Calculated properties

La₁₅TcO₁₅Se₄S₈F (011) surface [Pm]; r²SCAN (remark: perhaps lowered by a distortion); surface energy per unit area: 0.7 J/m²
Tl4TiS4 [P21/c]; r2SCAN+rVV10; volume per atom: 28 Å³/atom
Na2ZrSnTe4 [P2/c], (010) surface; r2SCAN+rVV10; surface energy per unit area: 0.4 J/m²
NaBa2Y3Ag3Te9 [Cmcm], (130) surface; GGA-PBEsol; surface energy per unit area: 0.4 J/m²
Co₂Pd₃ [I4/mmm]; r²SCAN; net magnetic moment μ: 1.0 μB/atom
NbMo₆S₈ [P-1]; r²SCAN; formation energy per atom: -0.8 eV per atom
Cs₂Na [P6₃/mmc]; r2SCAN+rVV10; formation energy per atom: 0.1 eV per atom
CaY2Se4 [I-42d]; HSE; calculated bandgap energy: 2.6 eV
Cd₂ZnO₃ [Imm2], sodium substitutional on cadmium; the study of a defect (r2SCAN, against HSE06's band edges, with one trapped carrier's self-interaction removed); ΔEf of the defect at midgap under optimal growth conditions for its formation: 1.18 eV
NiTiO₃ [C2/m]; r²SCAN; volume per atom: 11 Å³/atom; vs lab value: NiTiO3 (R-3): volume 10.08 Å³/atom (diffraction)
BaB6O10 [P213]; r²SCAN; bulk modulus B0: 50 GPa
Y2Bi12RuO21(TeO3) [R3]; r²SCAN; formation energy per atom: -1.5 eV per atom
TiFeP [Pnma]; r²SCAN; net magnetic moment μ: 0.0 μB/atom
Rb₃Cr₇O₁₂ [C2/m]; r²SCAN; energy above the lowest-energy combination of other phases: 3 meV per atom
Ni₄GaSi₇ [Cm], hydrogen at an interstitial site; r²SCAN; binding energy of a single interstitial H atom: -0.60 eV; ΔV on adding one H atom: 5.0 Å³; Δμ_tot of the cell upon incorporation of a single H atom: 0.00 μB
ordered AgAlTe₀.₅S₁.₅ [C2]; r2SCANh; formation energy per atom: -0.8 eV per atom
Li₄CaAs₂ (0001) surface [R-3m]; r²SCAN (remark: on (0001), N next to Li, H to As and Li); r2SCAN NH₃(g) dissociative chemisorption barrier: 0.63 eV; NH₃ dissociation barrier relative to the adsorbed molecule at the r2SCAN level: 1.22 eV; energy of the NH₃ dissociation transition state with the r2SCAN functional: 0.63 eV
Mg₃Cu₂ (221) surface [P4₁32]; DFT-LDA; surface energy per unit area: 1.1 J/m²
Ga4BiAs3 [P-43m], (111) surface; r2SCAN+rVV10; surface energy per unit area: 0.8 J/m²
MgCd2BeS4 [C2221], (221) surface; r²SCAN; surface energy per unit area: 0.4 J/m²
AcAsS [Pnma]; r²SCAN; shear modulus G: 39 GPa; modulus of elasticity: 99 GPa
Ta19Nb4Pb2 [P4/mmm]; a learned potential, on slabs that it relaxed and DFT didn't; ⟨γ⟩_Wulff (MLIP-relaxed slabs, not DFT-relaxed): 1.08 J/m²; fractional contribution of the dominant facet family to the Wulff surface area, using MLFF-relaxed rather than DFT-relaxed slabs: 72 %; equilibrium morphology flatness from MLFF-optimised slabs without DFT re-optimisation: 4.56; elongation of the equilibrium crystal shape from slabs relaxed with a machine-learned potential rather than DFT: 1; Wulff shape sphericity (MLIP-relaxed slabs, no DFT relaxation): 0.63
Cu3Se2S [P63/mmc]; r2SCAN+rVV10; ρ: 5.73 g/cm³; energy above the lowest-energy combination of other phases: -3 meV per atom; cohesive energy (E_coh): 3.71 eV per atom; Fermi-level density of states: 0.30 per eV per atom
KSr₂NF₂ [P-3m1]; r²SCAN; formation energy per atom: -2.4 eV per atom
Cu3Pd12SnS7 [R3m]; r2SCANh; calculated bandgap energy: 0.0 eV
Zn₂GaPN₄ [I-4]; HSE; calculated bandgap energy: 3.9 eV
Pd₃AgSn₄ [P6₃/mmc]; r²SCAN; bulk modulus B0: 101 GPa
(CH₄)(S₈) [P4/n]; r2SCAN+D4; ρ: 1.81 g/cm³; energy above the lowest-energy combination of other phases: 4 meV per atom
LiSr₂TeF₃ [P4/nmm]; r²SCAN; calculated smallest direct band-gap energy Eg,dir: 3.26 eV
Bi₂Cr₅O₁₈ (001) surface [P1]; HSE06, as a correction to r2SCAN+rVV10; E_vac − E_VBM (HSE06): 9.54 eV; depth of the HSE06 conduction band edge below the vacuum level at the most stable surface: 6.66 eV
GaAl3N4 [Pmn21]; HSE; calculated smallest direct band-gap energy Eg,dir: 4.96 eV; calculated band gap with SOC: 4.96 eV; vs lab value: Al0.75Ga0.25N (alloy, wurtzite, P63mc): band gap 5.25 eV (film, 300 K, deep-UV photoluminescence)
Co2MnN3 [Cc]; r²SCAN; formation energy per atom: -0.1 eV per atom